| formula | space group | system | method | result | lab value |
|---|---|---|---|---|---|
| VOF2 | Cc | - | r2SCAN+U | V/N 13 Å^3/atom | - |
| intermetallic Zr₃Cr₂Ga₆ | Pmmn, #59 | (011) surface | r2SCAN meta-GGA | surface energy per unit area 1.6 J m-2 | - |
| alpha-ZnP₂ | P4₃2₁2, #96 | - | HSE06, without spin-orbit coupling | computed band-gap energy (Eg) in the PV cell 2.19 eV | band gap = 2.1 eV (single crystal, indirect gap) |
| Ba5Sb2O2 | P4/mmm | - | r2SCAN+rVV10 | B0 42 GPa | - |
| Bi₂GeTe₄ | R-3m, #166 | - | r2SCAN+rVV10 | magnetic moment per atom 0.0 Bohr magnetons per atom | - |
| intermetallic BaPd₂In | Pnma, #62 | - | DFT-LDA | enthalpy of formation -0.6 eV atom⁻¹ | - |
| intermetallic Fe₂Pt | I4/mmm, #139 | - | r2SCAN meta-GGA | max. atomic moment 3.20 μ_B; μ0M 0.00 T; abs((N_↑ − N_↓)/(N_↑ + N_↓)) at EF 0.00 %; E(lowest non-FM order) − E(FM) -15.7 meV per magnetic atom | - |
| Li₂CeN₂ (lithium cerium nitride) | P-3m1, #164 | - | r2SCANh | V/N 12 Å^3/atom | - |
| In₂GeI₈ | C2/m, #12 | - | HSE06 hybrid DFT | computed Eg 2.3 eV | - |
| Sc₄GeS₂ | Cmcm, #63 | - | r2SCAN meta-GGA | magnetic moment per atom 0.0 Bohr magnetons per atom | - |
| La₃GaO₆ (lanthanum gallium oxide) | Cmc2₁, #36 | (221) surface | r2SCAN meta-GGA | surface energy per unit area 1.0 J m-2 | - |
| CaNi2GeAs | I4mm | - | r2SCAN meta-GGA | bulk resistivity at room temperature 30 μΩ-cm | - |